compound	symmetry	measured	method	remark	result
cubic EuB₆	Pm3̄m, cubic	bulk modulus = 167 GPa (200 K, from elastic constants)	r2SCAN+rVV10	-	incompressibility 160 GPa
monoclinic AsSeI	P2₁/c, monoclinic	volume = 30.09 Å³/atom (diffraction)	r2SCAN+rVV10	-	average volume per atom 30.1 Å3/atom
niningerite (MgS)	-	zone-centre TO phonon = 237 cm⁻¹ (NaCl type)	vdW-DF3-opt2	-	frequency of the q = 0 transverse optical mode 237 1/cm
tetragonal Sm₂Ti₂O₅S₂	I4/mmm, tetragonal	band gap = 2.0 eV	hybrid DFT (HSE06)	4f levels left out	calculated bandgap energy 1.99 eV